InGa3Se3S (P3m1), +2% biaxial strain in the (0001) plane, other dimensions held
functional: r²SCAN+rVV10
theoretical smallest direct gap: 0.932 eV

Zr2CTl (P63/mmc), on the lattice of Zr2CSn
functional: revPBE
density of states within about 0.2 eV of the Fermi level: 0.315 states/eV per atom

Al4AsSb2P (Pm)
functional: PBEsol+D3(BJ)
mean electron effective mass: 0.13 m_e

Ge2YGaTe5 (R3m)
functional: rev-vdW-DF2
density: 5.930 g/cm³
mean distance to the nearest neighbour: 2.887 Å
lattice constant a: 4.177 Å
lattice constant c: 52.36 Å
mean distance from the Y site to its 6 nearest neighbours: 3.055 Å

Li4V2Ga (Pbam)
functional: GGA-PBE
net magnetic moment: 0.00 μB/atom

CdZnS2 (P3m1), -1% biaxial strain in the (0001) plane
functional: Stillinger-Weber (force field)
energy relative to the unstrained cell: 2.160 meV/atom
mean in-plane stress, positive in tension: -1.569 GPa

GaAl4N5 (Imm2)
functional: DFT-LDA
remark: doubtful
mean electron effective mass: 0.37 m_e

Ba2ZrTiO6 (Pmm2), at 6 GPa
functional: GLLB-SC
remark: doubtful
hole mass (harmonic mean over directions): 1.496 m_e

Ba3ZrHf2O9 (P4/mmm)
functional: PW91
remark: doubtful: it includes the strain energy of another functional's geometry
formation energy: -3.51 eV/atom

Li3Fe3PdO8 (R-3m)
functional: GGA-PBEsol
spin polarisation near the Fermi level: -7.01 %
largest spin moment on one atom: 3.759 μB

Al2O3 (R3m)
functional: MACE-MPA-0 (machine-learned potential)
volume: 9.3 Å³/atom
expt.: Al2O3 (R-3c): volume = 8.50 Å³/atom (diffraction)

WS2, nanosheet, +1% uniaxial strain in its plane, at right angles to a shortest lattice vector
functional: GGA-PBE
lowest optical phonon at the zone centre (negative if imaginary): 286.2 cm⁻¹

MnZnO2 (P3m1), -0.8% uniaxial strain along [1-100]
functional: GGA-PBEsol
remark: not the ground state
volume: 12.5 Å³/atom

Sb4S3Se3 (Pm)
functional: PBE+D3(BJ)
theoretical band gap: 0.88 eV
expt.: Sb4S3Se3 (alloy, Pnma): band gap = 1.33 eV (nanostructure, optical absorption)

Al3PAsSb (P3m1)
functional: r²SCAN
volume: 24.1 Å³/atom

SnW2O8 (Cmmm)
functional: GGA-PBE
volume: 12.0 Å³/atom